Calculated properties

DFT-PBEsol run on LaIr₃ (#166) finished: ΔHf = -0.48 eV per atom
AM05 run on Heusler Ru₂HfSn finished: ΔHf = -0.63 eV per atom
r²SCANh run on Li2MoO4 (R-3) finished: ΔHf = -2.31 eV per atom [experiment: formation enthalpy -363.36 kcal/mol (298 K)]
HSE06+D3 run on β-LiGaO₂ finished: ΔHf = -2.18 eV per atom
r²SCAN+D3 run on BIBO (BiB₃O₆) finished: ΔHf = -2.31 eV per atom
r²SCAN0 run on monazite LaPO₄ finished: ΔHf = -3.40 eV per atom [experiment: formation enthalpy -1994 kJ/mol, or -3.445 eV/atom (powder, 298 K, oxide melt solution calorimetry)]
PET-OMATPES (a learned potential that was trained on r²SCAN), at its own relaxed structure and not DFT's run on L21 Co₂TiGa finished: ΔHf = -0.51 eV per atom [experiment: formation enthalpy -216.8 kJ/mol (powder, 298 K, high-temperature direct synthesis calorimetry)]
r²SCANh run on CaC2-type BaO₂ finished: ΔHf = -2.08 eV per atom [experiment: formation enthalpy -634.2 kJ/mol (298 K, Kubaschewski thermochemical tables)]
DFT-r2SCAN run on geikielite (MgTiO₃) (#148) finished: ΔHf = -3.26 eV per atom [experiment: formation enthalpy -1570 kJ/mol (298 K, Kubaschewski's thermochemical tables)]
optB86b-vdW run on hexagonal La₂O₂S (#164) finished: ΔHf = -3.33 eV per atom [experiment: formation enthalpy -1724 kJ/mol (powder, average of compiled experimental values)]
BEEF-vdW run on half-Heusler MnIrSn finished: ΔHf = -0.15 eV per atom
RPBE run on Sc₂Co (#140) finished: ΔHf = -0.23 eV per atom [experiment: formation enthalpy -80.09 kJ/mol (powder, direct synthesis calorimetry)]
DFT-PBE run on KH₃Se₂O₆ (#60) finished: ΔHf = -1.05 eV per atom [experiment: formation enthalpy -1329.1 kJ/mol (polycrystal, 298.15 K, solution calorimetry)]
rVV10 run on CsSnI3 (Pnma) (remark: it relaxed far from the starting structure) finished: ΔHf = -0.97 eV per atom
vdW-DF2 run on AgBiP₂S₆ (#2) finished: ΔHf = -0.29 eV per atom
revTPSS run on LaNi₁₂B₆ (#36) finished: ΔHf = -0.42 eV per atom
r²SCAN0 run on alpha-MnMoO4 (C2/m) finished: ΔHf = -2.17 eV per atom [experiment: formation enthalpy -1190 kJ/mol (298 K, thermochemical tables)]
revPBE run on scheelite-type PbMoO₄ finished: ΔHf = -1.73 eV per atom [experiment: formation enthalpy -1051.9 kJ/mol (wulfenite, 298.15 K)]
DFT-r2SCAN run on Ba2HgS5 (Pnma) finished: ΔHf = -1.36 eV per atom
PET-OMATPES (a learned potential that was trained on r²SCAN), at its own relaxed structure and not DFT's run on rock-salt AgCl (Fm-3m) finished: ΔHf = -0.62 eV per atom [experiment: formation enthalpy -127.1 kJ/mol, or -0.6587 eV/atom (298 K)]
DFT-r2SCAN run on Cs3Sb2I9 (P-3m1) finished: ΔHf = -1.04 eV per atom
HSEsol run on EuCdGeS₄ (#40) finished: ΔHf = -1.12 eV per atom
r²SCAN, corrected for spin-orbit coupling run on rocksalt ThN finished: ΔHf = -1.72 eV per atom [experiment: formation enthalpy -391.2 kJ/mol (298 K)]
DFT-PBEsol run on K₃SmAs₂S₈ (#15) finished: ΔHf = -0.92 eV per atom
r²SCANh run on cubic BAs (F-43m) finished: ΔHf = -0.12 eV per atom
r²SCAN0 run on perovskite SmScO₃ finished: ΔHf = -3.91 eV per atom
MACE-MPA-0 (a learned potential that was trained on PBE), at its own relaxed structure and not DFT's run on B2 ZrRu (Pm-3m) finished: ΔHf = -0.64 eV per atom [experiment: formation enthalpy -137 kJ/mol (calorimetry)]
DFT-PBEsol run on CsBi₃Se₅ (#62) finished: ΔHf = -0.58 eV per atom
PBE0 run on CaF2-type CoSi₂ finished: ΔHf = -0.27 eV per atom [experiment: formation enthalpy -98.7 kJ/mol (powder, 298 K, Knudsen effusion mass spectrometry)]
DFT-PBE run on Sn₂P₂Se₆ (#14) finished: ΔHf = -0.25 eV per atom
DFT-PBE run on BiPS₄ (#73) finished: ΔHf = -0.31 eV per atom
DFT-HSE06 run on Ba₂BiFeS₅ (#62) finished: ΔHf = -1.39 eV per atom